{"formula": "orthorhombic Ta2S", "sg": "No. 63", "case": "non-spin-polarized", "xc": "optB86b-vdW", "average volume per atom [Å³ per atom]": 18.2, "expt.": "Ta2S (Pbcm): volume 17.35 Å³/atom (diffraction)"}
{"formula": "Ca2CrWO6", "sg": "P21/c", "xc": "HSE06", "average volume per atom [Å³ per atom]": 11.3}
{"formula": "Ti7Ta(CO3)16", "sg": "P-1", "xc": "r²SCAN", "average volume per atom [Å³ per atom]": 11.9}
{"formula": "monoclinic Sr2MgUO6", "sg": "No. 14", "xc": "r²SCAN", "average volume per atom [Å³ per atom]": 13.8}
{"formula": "cubic Ti6AuZn", "sg": "No. 200", "xc": "r2SCAN+rVV10", "average volume per atom [Å³ per atom]": 16.1}
{"formula": "tetragonal Fe2RhPt4Cu", "sg": "No. 99", "xc": "r²SCAN", "average volume per atom [Å³ per atom]": 14.0}
{"formula": "tetragonal TiGe2O6", "sg": "No. 136", "xc": "HSEsol", "average volume per atom [Å³ per atom]": 9.4}
{"formula": "orthorhombic ZrSnTe4", "sg": "No. 36", "xc": "r2SCAN+rVV10", "average volume per atom [Å³ per atom]": 32.0}
{"formula": "cubic Cr2Ru", "sg": "No. 227", "xc": "r²SCAN", "average volume per atom [Å³ per atom]": 12.1}
{"formula": "orthorhombic HfCoZn", "sg": "No. 63", "xc": "r²SCAN", "average volume per atom [Å³ per atom]": 14.8}
{"formula": "Sc2AlSe", "sg": "Cmcm", "xc": "r²SCAN", "average volume per atom [Å³ per atom]": 20.7}
{"formula": "orthorhombic Sc3AuN", "sg": "No. 74", "xc": "r²SCAN", "average volume per atom [Å³ per atom]": 16.8}
{"formula": "trigonal Mn2ScO6", "sg": "No. 162", "xc": "r²SCAN", "average volume per atom [Å³ per atom]": 10.2}
{"formula": "trigonal LaGeSbO6", "sg": "No. 149", "xc": "r²SCAN", "average volume per atom [Å³ per atom]": 13.3}
{"formula": "monoclinic Ag40InSb7S32", "sg": "No. 8", "xc": "r2SCANh", "average volume per atom [Å³ per atom]": 21.5}
{"formula": "orthorhombic PrRhAl", "sg": "No. 62", "xc": "r²SCAN", "average volume per atom [Å³ per atom]": 20.6}
{"formula": "rhombohedral HfTiN2", "sg": "No. 166", "xc": "r²SCAN", "average volume per atom [Å³ per atom]": 10.6}
{"formula": "cubic Hf4NiRh", "sg": "No. 216", "xc": "r²SCAN", "average volume per atom [Å³ per atom]": 18.6}
{"formula": "tetragonal Zn3P2S8", "sg": "No. 118", "xc": "r²SCAN", "average volume per atom [Å³ per atom]": 21.4, "expt.": "volume 21.31 Å³/atom (diffraction)"}
{"formula": "rhombohedral GdNi12B6", "sg": "No. 166", "xc": "r²SCAN", "average volume per atom [Å³ per atom]": 9.9}
{"formula": "orthorhombic hafnium carbodiimide (Hf(CN2)2)", "sg": "No. 60", "xc": "r2SCAN+rVV10", "average volume per atom [Å³ per atom]": 15.1}
{"formula": "monoclinic BiIn7Se20", "sg": "No. 8", "xc": "r2SCAN+rVV10", "average volume per atom [Å³ per atom]": 28.1}
{"formula": "rhombohedral NiGaF6", "sg": "No. 148", "xc": "r²SCAN", "average volume per atom [Å³ per atom]": 11.4}
{"formula": "Zr15WO32", "sg": "P1", "xc": "r²SCAN", "average volume per atom [Å³ per atom]": 11.2}